Simulation summary

| formula | symmetry | system | functional | remark | result | expt. |
|---|---|---|---|---|---|---|
| ZnSnSSe | - | sheet, uniaxially strained in-plane by -2%, normal to a shortest lattice vector | GGA-PBEsol | doubtful | EA 4.69 eV | - |
| ordered TlSe0.125S0.5Te0.375 | Cmm2 | - | GGA-PBEsol | - | formation energy from the elements -0.18 eV atom⁻¹ | - |
| CuNi | P-6m2 | - | DFT-LDA | - | mean atomic volume 10.4 Å³ per atom | - |
| WMo6C7 | P-6m2 | at 6 GPa | GGA-PBEsol | - | lattice parameter a 2.874 angstrom; c 19.58 angstrom; ρ 10.00 g/cm³; ⟨d_NN⟩ 2.169 angstrom; shortest C–neighbor distance in the first coordination shell 2.168 angstrom; longest C–neighbour distance in the first coordination sphere 2.176 angstrom | - |
| β-copper(II) pyrophosphate | C2/m | at 6 GPa | SevenNet-l3i5 (machine-learned potential) | - | mean atomic volume 10.7 Å³ per atom | Cu2P2O7 (C2/m) at ambient pressure: volume = 10.91 Å³/atom (diffraction) |
| Tl2HgC2 | P-3m1 | - | DFT-LDA | - | near-Fermi-level density of states (DOS, window half-width ≈ 0.2 eV) 0.540 states/eV per atom | - |
| ordered Ge1.5Sn1.5N4 | Pm | - | r²SCAN | - | mean atomic volume 14.3 Å³ per atom | - |
| PdPtSi2 | P21/m | - | GGA-PBEsol | - | near-Fermi-level density of states (DOS, window half-width ≈ 0.2 eV) 0.237 states/eV per atom | - |